SnPb3F4Br4 [Cm], -1.6% uniaxial strain along [010] by rVV10 => cell volume per atom 27 Å³ per atom
WMo2Cr [P4mm] by HSE06 => cell volume per atom 15 Å³ per atom
LuCoIrGe2 [I-4m2] by HSE06 => cell volume per atom 16 Å³ per atom
orthorhombic SiSe2 [Ibam] by LDA (remark: doubtful: it relaxed to a cell whose proportions differ from the given one's by over 8%) => cell volume per atom 26 Å³ per atom [measured: volume 28.25 Å³/atom (diffraction)]
SrS3 (strontium trisulfide) [P-42_1m] by PET-OMAD-S (machine-learned potential) => cell volume per atom 21 Å³ per atom
Ge3Si2C [Imm2] by PBEsol => cell volume per atom 18 Å³ per atom
Cs2TeCl4Br2 [I4/mmm] by mBEEF => cell volume per atom 36 Å³ per atom
PtGaGe [F-43m] by MS-B86bl => cell volume per atom 18 Å³ per atom
HfSnPt2Se8 [P2/m], -1.2% uniaxial strain along [100] by MACE-MPA-0+D3(BJ) (machine-learned potential) => cell volume per atom 23 Å³ per atom
MoVW2 [F-43m] by HSE06 => cell volume per atom 15 Å³ per atom
Li3NbO4 (trilithium niobate) [I4/mmm], (110)-plane biaxial strain: -0.75% by vdW-DF2 => cell volume per atom 10 Å³ per atom [measured: unstrained Li3NbO4 (C2/m): volume 9.39 Å³/atom (20 K, diffraction)]
Pb5S2Se3 [I4/mmm] by HSE06 => cell volume per atom 28 Å³ per atom
γ-CuTi-type TiAg, +2.4% [110] uniaxial strain by PBEsol => cell volume per atom 17 Å³ per atom [measured: unstrained TiAg (P4/mmm): volume 17.17 Å³/atom (diffraction)]
TaMoN [P4/nmm] by vdW-DF2 => cell volume per atom 13 Å³ per atom [measured: volume 12.34 Å³/atom (diffraction)]
BeZn2CdS4 [P-42m] by r2SCAN => cell volume per atom 19 Å³ per atom
SnSeS [P2/m] by rVV10 => cell volume per atom 26 Å³ per atom